{"compound": "SiO2", "space_group": "P6222", "system": "-1.5% uniaxial strain along [1-100]", "measured": "unstrained SiO2 (high quartz, P6222): density 2.52 g/cm³ (theoretical density, high-temperature phase); unstrained SiO2 (high-temperature quartz, P6222): a = 5, c = 5.46 Å (high-temperature phase, above 573 C)", "method": "PBEsol", "length of lattice vector a [Å]": 5.032, "unit cell dimension c [Å]": 5.610, "theoretical density [g/cc]": 2.413, "average nearest-neighbor distance [Å]": 1.615, "minimum distance from O to its nearest neighbors [Å]": 1.614, "maximum distance from O to its first-shell neighbors [Å]": 1.617}
{"compound": "Ta2Nb2V3N7", "space_group": "C2/m", "system": "+2.4% biaxial strain in the (001) plane", "method": "r2SCAN", "length of lattice vector a [Å]": 13.53, "b lattice parameter [Å]": 3.111, "unit cell dimension c [Å]": 7.403, "theoretical density [g/cc]": 9.263, "average nearest-neighbor distance [Å]": 2.081, "minimum distance from N to its nearest neighbors [Å]": 1.993}
{"compound": "InTlBi2", "space_group": "P3m1, trigonal", "method": "PBEsol", "length of lattice vector a [Å]": 4.793, "unit cell dimension c [Å]": 7.857, "theoretical density [g/cc]": 7.829, "average nearest-neighbor distance [Å]": 2.930, "minimum distance from Tl to its nearest neighbors [Å]": 2.948, "maximum distance from Tl to its first-shell neighbors [Å]": 2.974}
{"compound": "ZrRuCo5Ge6", "space_group": "Cmm2, orthorhombic", "system": "+3% (010) biaxial strain", "method": "PBEsol", "length of lattice vector a [Å]": 5.130, "b lattice parameter [Å]": 8.712, "unit cell dimension c [Å]": 7.956, "theoretical density [g/cc]": 8.618, "average nearest-neighbor distance [Å]": 2.471, "minimum distance from Zr to its nearest neighbors [Å]": 2.703}
{"compound": "Ca5Mn17Sn8", "space_group": "Amm2", "method": "PBE", "length of lattice vector a [Å]": 4.311, "b lattice parameter [Å]": 27.79, "unit cell dimension c [Å]": 9.774}
{"compound": "ordered Cd0.5Zn0.5S", "space_group": "R3m, rhombohedral", "method": "PBE", "length of lattice vector a [Å]": 4.010, "unit cell dimension c [Å]": 19.86, "theoretical density [g/cc]": 4.356, "average nearest-neighbor distance [Å]": 2.409, "minimum distance from Zn to its nearest neighbors [Å]": 2.346, "maximum distance from Zn to its first-shell neighbors [Å]": 2.423}
{"compound": "In3Al2AsSb4", "space_group": "R3m", "method": "PBEsol", "length of lattice vector a [Å]": 4.442, "unit cell dimension c [Å]": 54.58, "theoretical density [g/cc]": 5.128, "average nearest-neighbor distance [Å]": 2.693}
{"compound": "yttrium orthoferrite", "space_group": "P6_3/mmc, hexagonal", "system": "ferromagnetic", "measured": "YFeO3 (P63/mmc): a = 3.51, c = 11.759 Å (Rietveld refinement of powder diffraction); YFeO3 (perovskite, Pnma): density 5.667 g/cm³ (from unit-cell volume)", "method": "r2SCAN", "length of lattice vector a [Å]": 3.545, "unit cell dimension c [Å]": 11.62, "theoretical density [g/cc]": 5.062, "average nearest-neighbor distance [Å]": 2.014}
{"compound": "SrSc2PbO6", "space_group": "P4/mmm", "system": "at 2 GPa", "method": "r2SCAN", "length of lattice vector a [Å]": 4.093, "unit cell dimension c [Å]": 8.204, "theoretical density [g/cc]": 5.809, "average nearest-neighbor distance [Å]": 2.213, "average of the 6 shortest interatomic distances from the Sc site [Å]": 2.049}
{"compound": "Cs2PbSnCl6", "space_group": "P4/mmm, tetragonal", "method": "PBEsol", "length of lattice vector a [Å]": 5.577, "unit cell dimension c [Å]": 11.14, "theoretical density [g/cc]": 3.855, "average nearest-neighbor distance [Å]": 3.001}
{"compound": "MoReSe3Te", "space_group": "P3m1", "method": "rev-vdW-DF2", "length of lattice vector a [Å]": 3.411, "unit cell dimension c [Å]": 12.98, "theoretical density [g/cc]": 8.207, "average nearest-neighbor distance [Å]": 2.567, "minimum distance from Se to its nearest neighbors [Å]": 2.525, "maximum distance from Se to its first-shell neighbors [Å]": 2.553}
{"compound": "LaAgTa2O7", "space_group": "I-4m2, tetragonal", "method": "PBE", "length of lattice vector a [Å]": 3.919, "unit cell dimension c [Å]": 21.71, "theoretical density [g/cc]": 7.176, "average nearest-neighbor distance [Å]": 2.054, "minimum distance from O to its nearest neighbors [Å]": 1.811, "maximum distance from O to its first-shell neighbors [Å]": 2.266}